Calculated properties

PBE gives the (010) Zr2CoP surface [P21/m] (3.6 Å film) a work function of 3.51 eV. PBE gives the (001) surface of Al4GeO8 [C2/m] (15.2 Å film) an electron affinity of 4.69 eV. PBEsol gives the (001) surface of CoPd [C2/m] (13.1 Å film) a density of states within about 0.2 eV of the Fermi level of 1.208 states/eV per atom, a spin polarisation near the Fermi level of -78.82 % and a largest spin moment on one atom of 2.040 μB. PBE predicts that the (100) In2AlP2Sb surface [Imm2] (10.5 Å film) has an electron affinity of 4.11 eV. r²SCAN gives Al4B4P5N3 [Imm2] a density of states within about 0.4 eV of the Fermi level of 0.095 states/eV per atom. PBEsol gives Zn2SeTe [P3m1] an elastic constant C44 of 20.85 GPa. PBEsol+D3(BJ) gives the (11-20) rhombohedral antimony surface (8.8 Å film) (remark: doubtful: it includes the strain energy of another functional's geometry) a surface energy of 0.81 J/m². PBE gives a (001)-oriented surface of scandium aluminate (ScAlO3) [C2/m] (17.3 Å film) an ionization potential of 6.40 eV. r²SCAN predicts that a neutral magnesium vacancy (V(Mg)) in MgZn3S3Te [P3m1] (32-atom cell) (remark: doubtful) has a net spin moment of the cell of 0.222 μB and a largest spin moment on one atom of 0.082 μB. SevenNet-l3i5 (machine-learned potential) gives ScAl3Ga4O12 [R3] a shear modulus (Hill average) of 92.35 GPa, a Young's modulus (Hill average) of 240.7 GPa, a highest zone-centre vibration of the computed cell of 707.7 cm⁻¹, an energy of mixing from AlGaO3 and ScGaO3 in the R-3 structure of 21.58 meV/atom, a Poisson's ratio (Hill average) of 0.303 and a longitudinal speed of sound in a polycrystal of 8.032 km/s. r²SCAN predicts that the (11-20) surface of TaW2C3 [P-6m2] (8.8 Å film) has a density of states within about 0.2 eV of the Fermi level of 0.473 states/eV per atom. r²SCAN predicts that an atomically thin sheet of Si3H (with F for the outermost H) has an ionization potential of 6.96 eV. PBEsol gives orthorhombic distrontium silicide (remark: doubtful: it includes the strain energy of another functional's geometry) an energy of formation of -0.39 eV per atom. Experimentally, Sr2Si (Pnma) has a formation enthalpy of -119.1 kJ/mol (powder, 298 K, Knudsen effusion mass spectrometry and weight loss). PBEsol gives the (11-20) MgHgSe2 surface [R3m] (8.6 Å film) an ionization potential of 5.83 eV. HSE06 gives a sheet of HfZrSe2Te2 (remark: doubtful: the step to a band edge, which was taken from another method's bands, may not hold here) a work function of 4.77 eV. SevenNet-l3i5 (machine-learned potential) predicts that CoPtSi2 [Pmc21] has a bulk modulus of 168 GPa. rev-vdW-DF2 gives spinel Y2MgS4 a volume of 24.4 Å³ per atom. MS2 predicts that an atomically thin sheet of gallium(II) sulfide (GaS) [P63mc] (3 layers) has a theoretical band gap of 2.13 eV. Experimentally, GaS (hexagonal layered, P63/mmc) has an optical gap of 3.02 eV (few layers, film, 2 layers, UV-visible absorption spectroscopy). PET-MAD-S 1.6 (machine-learned potential) predicts that the (11-20) ThCd2 surface [P6/mmm] (7.5 Å film) has a surface energy of 1.16 J/m². PBE predicts that bcc indium (remark: doubtful) has a density of states within about 0.4 eV of the Fermi level of 0.511 states/eV per atom. rev-vdW-DF2 gives neutral boron at an interstitial site (B(i)) in CoSO [P3m1] (27-atom cell, from the pure elements) a defect formation energy of -3.57 eV. PW91 predicts that Ba3SrSn4O12 [P-42m] has a mean electron mass of 0.26 electron masses. PBEsol predicts that an atomically thin sheet of SnPbGe6S3Se5 has a hole mass (harmonic mean over directions) of 0.390 m_e. PBE predicts that the (11-20) Li2TaNbO6 surface [R-3] (10.4 Å film) (remark: doubtful: the cells may differ in a second way, such as a distortion that only some of them made, so their differences needn't come from the stated change) has a mean distance to the nearest neighbour of 1.904 Å, a distance between the film's outermost nuclei of 10.16 Å and a shortest distance between two atoms of 1.775 Å. LDA predicts that neutral hydrogen at an interstitial site (H(i)) in Rb2BrI [P4/mmm] (32-atom cell, from the pure elements) (remark: doubtful: it includes the strain energy of another functional's geometry) has a defect formation energy of 2.26 eV. PBE+D3 gives an atomically thin sheet of SnSSe [P3m1] (1 layer) (remark: doubtful) an electron affinity of 5.15 eV. PBE0@PBE predicts that the (110) Na2BrCl surface [P4/mmm] (11.5 Å film) has a theoretical band gap of 6.62 eV. WC gives the (010) Ga3PAsSb surface [Imm2] (8.1 Å film) (remark: doubtful: it includes the strain energy of another functional's geometry) a surface energy of 0.66 J/m². SevenNet-l3i5 (machine-learned potential) gives the (11-20) CdHgSeTe surface [P3m1] (9.1 Å film) a surface energy of 0.10 J/m². PBEsol predicts that a neutral silicon vacancy (V(Si)) (site 2 of 3) in GeSi3O8 [Pmmm] (36-atom cell, from the pure elements) has a defect formation energy of 14.25 eV. PBE gives the (100) surface of MoCoNiCu [I-4m2] (3.6 Å film) (remark: doubtful) a density of states within about 0.2 eV of the Fermi level of 0.738 states/eV per atom. PBE+D3(BJ) predicts that a neutral sulfur interstitial (S(i)) in W2SSe3 [P3m1] (24-atom cell) has a largest shift of a host atom of 1.487 Å.